First-principles data

Calculations on TaZr2Si3C6 (P3m1) with PBEsol (remark: doubtful: the average over energy may be far from the value at the Fermi level itself, and can even change the other way) yield a density of states within about 0.4 eV of the Fermi level of 0.186 states/eV per atom. Calculations on Pt4Pd2GeSi2 (Immm) (+3% uniaxial strain along [010]) with PBE yield a computed band gap of 0.0 eV. Calculations on Li5SbO5 (C2/m) with PBEsol yield a shortest distance from Li to its first shell of neighbours of 1.942 Å and a longest distance from Li to its first shell of neighbours of 2.225 Å. With r²SCAN+D3(BJ), we obtain for In8TeSSe6 (R3m) (-3% biaxial strain in the (0001) plane) a mean electron effective mass of 0.15 m_e. With SCAN, we obtain for Pb3GeSn2 (P3m1) (remark: doubtful: it includes the strain energy of another functional's geometry) a formation energy of 0.1 eV/atom. Calculations on In2S3 (R-3c) (+3% biaxial strain in the (11-20) plane) with HSE06@PBE yield a computed band gap of 1.1 eV. As measured, unstrained In2S3 (β, I41/amd) has a band gap of 2.0 eV. With LDA, we obtain for In2AlSb3 (P3m1) (+2% uniaxial strain along [11-20]) a volume of 32 Å³/atom. With r2SCAN, we obtain for Pt3ZnO6 (Cmmm) (+1.5% uniaxial strain along [100]) a longest distance from O to its first shell of neighbours of 2.176 Å and a mean transverse strain of -0.423 %. With PBE, we obtain for La3Co4Ge4 (Immm) a net magnetic moment of 0.0 μB/atom. With LDA, we obtain for BiSbTe2 (P3m1) (remark: doubtful: the gap is so narrow that the bands may be crossed or inverted) a computed smallest direct gap of 0.055 eV. With MACE-MPA-0 (machine-learned potential), we obtain for B4P2AsSb (Pmm2) (+1% uniaxial strain along [001]) an energy relative to the unstrained cell of 0.575 meV/atom and a uniaxial stress, positive in tension of 1.371 GPa. With PBEsol, we obtain for gamma-In2Se3 a formation energy of -0.5 eV/atom. Measurements on In2Se3 (hexagonal) find a formation enthalpy of -343 kJ/mol. Calculations on HfZrS2Se2 (P-3m1) (+3% uniaxial strain along [1-100]) with LDA yield a lowest optical phonon at the zone centre (negative if imaginary) of 28.00 cm⁻¹. With PBE, we obtain for GaAlNSb (Pm) a density of states within about 0.2 eV of the Fermi level of 0.230 states/eV per atom. With r²SCAN0, we obtain for Sc3GaN4 (Pmmm) (on the lattice of Sc3InN4) a computed smallest direct gap of 2.661 eV. Calculations on Mn2P (P-62m) (spins ferromagnetic) with r2SCAN (remark: doubtful) yield a volume of 12 Å³/atom. As measured, Mn2P (P-62m) has a volume of 12.26 Å³/atom (diffraction). Calculations on B2 LiAg with PW91 (remark: without LO-TO splitting) yield a highest zone-center phonon frequency of 328 cm-1. Calculations on HfWNb2O8 (Cmm2) with PET-OMat-S (machine-learned potential) (remark: without LO-TO splitting) yield a highest zone-center phonon frequency of 680 cm-1. Calculations on a nanosheet of W3S5Te with PBEsol (remark: doubtful) yield an electron affinity of 3.3 eV. Calculations on ScCuS2 (P3m1) (-2.4% uniaxial strain along [0001]) with PBEsol yield a static dielectric constant of 20. With GFN1-xTB (tight binding), we obtain for Ga3AlAs4 (Pmm2) (-1% biaxial strain in the (100) plane) a lowest optical phonon at the zone centre (negative if imaginary) of 55.28 cm⁻¹. Calculations on TiSi2C2Sn (Imm2) with PBE (remark: doubtful: it includes the strain energy of another functional's geometry) yield a formation energy of 0.3 eV/atom. With PET-OMAD-S (machine-learned potential), we obtain for Sn3GeSi8 (Cm) (-2% uniaxial strain along [010]) an energy relative to the unstrained cell of 3.007 meV/atom and a uniaxial stress, positive in tension of -2.102 GPa. Calculations on LuGa2AlS6 (R3) with PET-MAD-S 1.6 (machine-learned potential) (remark: without LO-TO splitting) yield a highest zone-center phonon frequency of 367 cm-1.